Computed values

With PBEsol, we obtain for RuB2 [Pmmn] (-2.4% uniaxial strain along [100]) (remark: without LO-TO splitting) a top optical phonon of 854 cm-1.
Calculations on TaW [Cmmm] (+1.2% biaxial strain in the (001) plane) with EAM (force field) (remark: without LO-TO splitting) yield a top optical phonon of 199 cm-1.
With r2SCAN, we obtain for a freestanding sheet of TiSSe (remark: without LO-TO splitting) a top optical phonon of 370 cm-1.
When Si0.5Ge0.5 (diamond-type random alloy, Fd-3m) is measured, the highest zone-centre phonon is 490 cm⁻¹ (film, 300 K, Raman scattering). With r2SCAN, we obtain for zinc-blende SiGe [F-43m] (-1% biaxial strain in the (001) plane) (remark: without LO-TO splitting) a top optical phonon of 421 cm-1.
With PET-OMat-S (machine-learned potential), we obtain for Co2Ni2GeSi3 [Pm] (remark: without LO-TO splitting) a top optical phonon of 405 cm-1.
Experimentally, unstrained C (P63/mmc) has a highest zone-centre phonon of 1338 cm⁻¹ (polycrystal, UV Raman). With GFN1-xTB (tight binding), we obtain for graphite (C) [P63/mmc] (-0.8% biaxial strain in the (0001) plane) (remark: without LO-TO splitting) a top optical phonon of 1556 cm-1.
With PBE+D3(BJ), we obtain for HfPt2Te6 [C2/m] (remark: without LO-TO splitting) a top optical phonon of 175 cm-1.
Calculations on GaIn2As2Sb [P3m1] with PET-OMAD-S (machine-learned potential) (remark: without LO-TO splitting) yield a top optical phonon of 236 cm-1.
With PBE, we obtain for Hf3ZrO8 [P-43m] (remark: without LO-TO splitting) a top optical phonon of 710 cm-1.
Experiment gives unstrained InSb (F-43m) a highest zone-centre phonon of 179.5 cm⁻¹ (300 K, THz-TDS and far-FTIR reflectivity). With PBE, we obtain for wurtzite indium antimonide (+0.5% biaxial strain in the (11-20) plane) (remark: without LO-TO splitting) a top optical phonon of 165 cm-1.
With SevenNet-l3i5 (machine-learned potential), we obtain for BaTiV2O8 [I-4m2] (remark: without LO-TO splitting) a top optical phonon of 869 cm-1.
Calculations on Ti2NBr [P-6m2] (+2% biaxial strain in the (0001) plane, other dimensions held) with PBE (remark: without LO-TO splitting) yield a top optical phonon of 358 cm-1.